First-principles data

At the DFT (PBEsol) level, NaCaTa2N4 (space group R-3m) shows a volume of 11.8 Å³ per atom.
According to r2SCAN meta-GGA, Zr10MnSb5 (space group I422) has a volume of 21.8 Å³ per atom.
At the r2SCAN meta-GGA level, PbSiC2 (space group Pna2_1) shows a volume of 13.8 Å³ per atom.
At the r2SCAN+rVV10 level, Tb6PtI10 (space group P-1) shows a volume of 37.2 Å³ per atom.
At the r2SCAN meta-GGA level, TiRuGe (space group Pnma) shows a volume of 15.2 Å³ per atom.
According to vdW-DF-cx, Ta(SeO3)F3 (space group R-3) has a volume of 15.0 Å³ per atom.
According to r2SCAN+rVV10, InHf3S6 (space group R-3) has a volume of 25.8 Å³ per atom.
According to r2SCAN+rVV10, Tl2BaCa6Sn2As2Se7 (space group P-3m1) has a volume of 28.0 Å³ per atom.
At the r2SCAN meta-GGA level, Mg3Hf5O13 (space group P1) shows a volume of 12.0 Å³ per atom.
According to r2SCAN meta-GGA, Cd3Al7B12 (space group P-6m2) has a volume of 10.7 Å³ per atom.
At the r2SCAN meta-GGA level, TaWN (space group P4/nmm) shows a volume of 12.4 Å³ per atom.
At the r2SCAN meta-GGA level, Hf5Re3Hg3 (space group P4/nmm) shows a volume of 19.2 Å³ per atom.
According to r2SCAN0, PoO2 (space group Fm-3m) has a volume of 13.1 Å³ per atom. Measurements on it find a volume of 15.33 Å³/atom (diffraction).
At the r2SCAN meta-GGA level, Ti2GeSi2Te (space group P4mm) shows a volume of 17.5 Å³ per atom.
According to HSE06 hybrid DFT, Ag24(NO4)(AsO4)7 (space group I23) has a volume of 14.6 Å³ per atom.
According to r2SCAN meta-GGA, Mo2B9P13 (space group R3m) has a volume of 12.8 Å³ per atom.